First-principles data

ordered Ga₀.₅Al₀.₅N (R3m) (+2.4% biaxial strain parallel to (0001)) was studied in optB88-vdW, where its average volume per atom equals 11.6 Å^3/atom.
Within rev-vdW-DF2, F4 In1 K1 Tl2 (Pm) (remark: doubtful: it relaxed to a cell whose proportions differ from the given one's by over 8%) is found to have a hole effective mass mh* harmonically averaged over directions of 1.072 mₑ.
Within LDA (VWN), As2 Ba1 La1 Ni2 (P3̄m1) is found to have a near-Fermi-level density of states (DOS, window half-width ≈ 0.2 eV) of 0.471 states/eV per atom.
Cd2 Pb1 Se1 Te2 (Cm) (-1.5% [010] uniaxial strain) was studied in r²SCAN, where its distance from tellurium to the furthest atom in its first coordination sphere equals 3.102 angstrom and its mean transverse normal strain equals 0.498 %.
PbO (Pnma) (at 1 GPa) was studied in HSE06, where its calculated Eg^dir equals 2.680 eV. As measured, PbO (P4/nmm) at ambient pressure has a smallest direct gap of 2.84 eV (300 K, optical absorption).
Within r²SCAN+D4, Al2 B3 N5 (I4̄m2) (P = 2 GPa) is found to have an average volume per atom of 7.5 Å^3/atom.
Within PET-MAD-S 1.6 (machine-learned potential), Ga1 Ge2 In2 Sc1 Te6 (C2) is found to have an E_form of -0.44 eV/atom.
Within PBEsol+D3(BJ), Br6 Cu2 Te1 (R3̄) is found to have an average volume per atom of 25.6 Å^3/atom.
MoWGe2Si2 (C2/m) was studied in r²SCAN, where its near-Fermi-level density of states (DOS, window half-width ≈ 0.2 eV) equals 0.105 states/eV per atom, its Drude plasma energy ħω_p averaged over directions equals 2.422 eV and its mean ρ0 × λ over crystal directions equals 53.81 10⁻¹⁶ Ω m².
La1 Rh1 Te1 (F4̄3m) was studied in r²SCAN, where its frequency of the lowest Γ-point optical mode (negative values denote imaginary frequencies) equals 81.81 cm^-1.
Within r²SCAN+SOC, L12 Mn₃Ge (-2.4% [001] uniaxial strain) is found to have a net magnetic moment μ of 2.34 Bohr magnetons per atom. Measurements on unstrained Mn3Ge (D0_22, I4/mmm) find a saturation moment per atom of 0.23 μB (298 K, composition Mn3.4Ge).
Within CAM-B3LYP+SOC, La1 O9 Sc5 (Cm) (-2.4% [010] uniaxial strain) is found to have a calculated energy gap of 7.83 eV.
Within HSE06, Ga4 Hg1 S1 Sb4 (R3m) is found to have an average volume per atom of 28.4 Å^3/atom.
Y2SbTe (R3m) was studied in PET-MAD-S 1.6 (machine-learned potential), where its frequency of the lowest Γ-point optical mode (negative values denote imaginary frequencies) equals 92.96 cm^-1.
Cs1 I4 Li2 Rb1 (Imm2) (+2% biaxial strain parallel to (100)) was studied in MACE-MPA-0 (machine-learned potential), where its ΔE vs. the undeformed cell equals 1.992 meV/atom and its average in-plane stress (σxx + σyy)/2 (tensile > 0) equals 0.364 GPa.
Within r²SCAN, I4 Li2 Sr1 (C2/m) is found to have a static relative permittivity of 5.8.